Simulation summary

Zn5Ag in Cmmm, orthorhombic | r2SCAN | volume: 14.7 Å³/atom
pyrochlore-type indium pyrosilicate, -1% (001) biaxial strain | MACE-MPA-0+D3(BJ) (machine-learned potential) | volume: 9.6 Å³/atom [experiment: unstrained In2Si2O7 (C2/m): volume 11.89 Å³/atom (300 K, diffraction)]
Cu7Si2 in P-3m1, trigonal | BEEF-vdW | volume: 12.3 Å³/atom
Sn2CuAu2Ni3 in Pm, monoclinic, under uniaxial strain of +1.2% in the [100] direction | r2SCAN | volume: 15.0 Å³/atom
IrLa2O5 in I4/m, tetragonal, under an applied pressure of 10 GPa | PET-OMAD-S (machine-learned potential) | volume: 13.7 Å³/atom
Ag3Pt in Pm-3m, cubic, under an applied pressure of 12 GPa | EAM (force field) | volume: 14.9 Å³/atom
Nb5Cu2 in I4/mmm | PBEsol | volume: 16.0 Å³/atom
LaO2 in C2/m, monoclinic | r2SCAN | volume: 15.5 Å³/atom